First-principles data

With PBEsol, we obtain for orthorhombic K2AuAs [Cmcm] (remark: doubtful) a relative permittivity ε_r (electronic contribution, averaged over directions) of 7.618 and a n_avg (long-wavelength limit, mean over directions) of 2.760. With PBEsol, we obtain for hexagonal SnC [P63mc] (remark: doubtful) a relative permittivity ε_r (electronic contribution, averaged over directions) of 10.12 and a n_avg (long-wavelength limit, mean over directions) of 3.180. With PBEsol, we obtain for trigonal TiSiC2 [P3m1] ((0001)-plane biaxial strain: +1.5%) (remark: doubtful) a relative permittivity ε_r (electronic contribution, averaged over directions) of 13.61. Calculations on alpha-PbO2-type SnO2 [Pbcn] with PBEsol (remark: doubtful) yield a relative permittivity ε_r (electronic contribution, averaged over directions) of 4.783 and a n_avg (long-wavelength limit, mean over directions) of 2.187. Measurements on SnO2 (P42/mnm) find an electronic permittivity of 4.1 (approximate value) and a refractive index of 1.997 (at 589 nm). With PW91, we obtain for GaN a relative permittivity ε_r (electronic contribution, averaged over directions) of 5.953 and a n_avg (long-wavelength limit, mean over directions) of 2.440. In the lab, GaN (P63mc) shows an electronic permittivity of 5.35 and a refractive index of 2.35 (wurtzite, at 1000 nm). Calculations on trigonal CdZn3Te4 [P3m1] ((0001)-plane biaxial strain: -2.4%) with PBEsol (remark: doubtful) yield a relative permittivity ε_r (electronic contribution, averaged over directions) of 9.025 and a n_avg (long-wavelength limit, mean over directions) of 3.004. Calculations on orthorhombic SnSiO4 [Cmmm] ((001)-plane biaxial strain: +3%) with PBE yield a relative permittivity ε_r (electronic contribution, averaged over directions) of 4.202 and a n_avg (long-wavelength limit, mean over directions) of 2.050. With PBEsol, we obtain for orthorhombic Al2AsSb [Pmn21] (-4.5% [010] uniaxial strain, lateral dimensions fixed) (remark: doubtful) a relative permittivity ε_r (electronic contribution, averaged over directions) of 10.94 and a n_avg (long-wavelength limit, mean over directions) of 3.307. With PBEsol, we obtain for wurtzite ZnSe (remark: doubtful) a relative permittivity ε_r (electronic contribution, averaged over directions) of 7.272. Experimentally, ZnSe (F-43m) has an electronic permittivity of 6. With PBEsol, we obtain for β-cristobalite SiO2 [I-42d] (external pressure of 5 GPa) a relative permittivity ε_r (electronic contribution, averaged over directions) of 2.434. In the lab, SiO2 (amorphous) at ambient pressure shows an electronic permittivity of 2.098 (extrapolated from visible refractive index, refractive index dispersion). Calculations on GeSnO4 [Cmmm] with PBEsol (remark: doubtful) yield a relative permittivity ε_r (electronic contribution, averaged over directions) of 4.648 and a n_avg (long-wavelength limit, mean over directions) of 2.156. Calculations on orthorhombic OsPAs [Pmn21] (external pressure of 2 GPa) with PBE (remark: doubtful) yield a relative permittivity ε_r (electronic contribution, averaged over directions) of 19.31 and a n_avg (long-wavelength limit, mean over directions) of 4.395. With r2SCAN+D3(BJ)-ATM, we obtain for InS [P63mc] (remark: doubtful) a relative permittivity ε_r (electronic contribution, averaged over directions) of 6.126 and a n_avg (long-wavelength limit, mean over directions) of 2.475. Calculations on HfTiO4 [I-4m2] (+2% biaxial strain in the (001) plane) with PBEsol yield a relative permittivity ε_r (electronic contribution, averaged over directions) of 5.470, a n_avg (long-wavelength limit, mean over directions) of 2.339 and a n_e − n_o of -0.138. In the lab, HfTiO4 (orthorhombic, Pbcn) shows a refractive index of 2.2 (film, at 550 nm, annealed, XPS Hf:Ti 0.38:0.62). With PBE+D3(BJ), we obtain for cubic BP [F-43m] (in the BAs lattice) a relative permittivity ε_r (electronic contribution, averaged over directions) of 9.355. When unstrained BP (zincblende, F-43m) is measured, the electronic permittivity is 8.6. With r²SCAN, we obtain for tetragonal HfZrO4 [P-4m2] ((100)-plane biaxial strain: -3%) a relative permittivity ε_r (electronic contribution, averaged over directions) of 4.968 and a n_avg (long-wavelength limit, mean over directions) of 2.229. Calculations on rocksalt AgCl [Fm-3m] with r²SCAN yield a relative permittivity ε_r (electronic contribution, averaged over directions) of 4.523. Measurements on it find an electronic permittivity of 3.97. Calculations on trigonal Ga2PAs [P3m1] with PBE (remark: doubtful) yield a relative permittivity ε_r (electronic contribution, averaged over directions) of 12.31 and a n_avg (long-wavelength limit, mean over directions) of 3.509. With LDA, we obtain for MgO a relative permittivity ε_r (electronic contribution, averaged over directions) of 3.098, a n_avg (long-wavelength limit, mean over directions) of 1.760 and a n_e − n_o of 0.000. In experiments on it, the electronic permittivity is 2.964 (cubic) and the refractive index is 1.736 (mean index). With PBEsol, we obtain for hexagonal ZnTe [P63mc] (remark: doubtful) a relative permittivity ε_r (electronic contribution, averaged over directions) of 8.770. In the lab, ZnTe (F-43m) shows an electronic permittivity of 7.28 (300 K). Calculations on AlN (in the GaN lattice) with PBE+D3 yield a relative permittivity ε_r (electronic contribution, averaged over directions) of 4.803, a n_avg (long-wavelength limit, mean over directions) of 2.192 and a n_e − n_o of 0.057. Measurements on unstrained AlN (P63mc) find an electronic permittivity of 4.6 and a refractive index of 2.15 (infrared). With PBEsol, we obtain for CdSiAs2 [I-42d] (on the lattice of ZnSiAs2) (remark: doubtful) a relative permittivity ε_r (electronic contribution, averaged over directions) of 12.69 and a n_avg (long-wavelength limit, mean over directions) of 3.562. Experimentally, unstrained CdSiAs2 (I-42d) has an electronic permittivity of 11.6 (in the basal plane). With r²SCAN, we obtain for hexagonal TlScS2 [P63/mmc] ((0001)-plane biaxial strain: -1%) a relative permittivity ε_r (electronic contribution, averaged over directions) of 8.388 and a n_avg (long-wavelength limit, mean over directions) of 2.896. With AM05, we obtain for hexagonal Ga2ScN3 [P63mc] a relative permittivity ε_r (electronic contribution, averaged over directions) of 6.422, a n_avg (long-wavelength limit, mean over directions) of 2.534 and a n_e − n_o of -0.022.